In experiments on HfSiO4 (I41/amd), the volume is 10.73 Å³/atom (diffraction). Within MACE-MPA-0 (machine-learned potential), hafnium silicate in P-3m1 is found to have a mean atomic volume of 22.9 A^3/atom. Within GFN1-xTB (tight binding), ordered Sn₀.₁₂₅Si₀.₈₇₅ in P3m1 (+2.4% uniaxial strain parallel to [0001]) is found to have a mean atomic volume of 23.3 A^3/atom.